Calculated properties

## Cu₂NiCo(112̄0) slab (R3m), 3.7 Å film
HSE06 results
computed bandgap energy: 0.00 eV

## scheelite-type VLuO₄, selenium replacing oxygen (Se_O), 12.5% Se
HSE06 results
computed maximum bandgap in the neighbourhood of the Fermi energy: 2.485 eV
computed ε(lowest unoccupied) − ε(highest occupied): 2.485 eV
experimental value: undoped VLuO4 (I41/amd): band gap 3.76 eV (optical absorption)

## HfTe (P4/nmm)
r2SCAN+D3(BJ) results
mean density of states in a window of roughly ±0.2 eV centred on EF: 0.557 states/eV per atom
average vF: 3.513 10⁵ m/s

## Ca5RhPd4 (P4/mmm), (101) surface, 10.3 Å film
SCAN+rVV10 results
mean density of states in a window of roughly ±0.2 eV centred on EF: 0.396 states/eV per atom

## In₂ZnBa₄ (I4/mmm), lead replacing indium (PbIn), 1 in 8
r2SCAN results
unit-cell parameter a: 8.485 Å
cell length c: 8.258 Å
mean dopant-site bond length (CN = 8): 3.637 Å
relative change in mean atomic volume: 0.271 %

## In₂Zr₉Sc (P4/mmm), neutral vacancy on the zirconium sublattice (VZr) (site 3 of 4), 24-atom cell, from the pure elements
HSE06 results
remark: doubtful: it includes the strain energy of another functional's geometry
E_f: 1.81 eV

## Ni₃V₂(001) slab (Cmcm), 8.2 Å film
r2SCAN results
mean density of states in a window of roughly ±0.2 eV centred on EF: 0.944 states/eV per atom
spin polarization ratio near the Fermi energy: 28.34 %
maximum atom-resolved spin moment: 1.510 Bohr magnetons

## Cs₂S(010) slab (Pnma), 13.2 Å film
HSE03 results
computed smallest direct gap: 1.953 eV

## NbGeC2 (P3m1), Ta substituting for Nb (site 2 of 4), 25% Ta
MS2 results
mean density of states in a window of roughly ±0.4 eV centred on EF: 0.294 states/eV per atom

## GaYN₂(112̄0) slab (P3m1), 7.0 Å film
vdW-DF results
CBM depth below vacuum: 2.02 eV

## SbPS₄ (C222₁)
SCAN results
conduction-band effective mass: 0.66 m_0

## La2Si2O7 (P43212)
PBEsol results
remark: doubtful
harmonic average of the effective mass of holes over crystal directions: 2.292 m_0

## Pd₄Pt₃Hf (Immm)
SevenNet-l3i5 (machine-learned potential) results
V/N: 16.0 Å³ per atom

## In₃Te (Pnma)
PBEsol results
unit-cell parameter a: 8.294 Å
lattice constant b: 8.299 Å
cell length c: 6.454 Å
ρ: 7.058 g/cm3
average nearest-neighbor distance: 3.029 Å
minimum distance between any two atoms: 3.019 Å

## Ge₂SiN₄ (R3m)
PBEsol results
orientationally averaged electronic relative permittivity εr,∞: 6.290
long-wavelength refractive index n∞ averaged over polarisation directions: 2.508

## Sc2GaSn3 (I41/amd)
HISS results
mean density of states in a window of roughly ±0.4 eV centred on EF: 0.365 states/eV per atom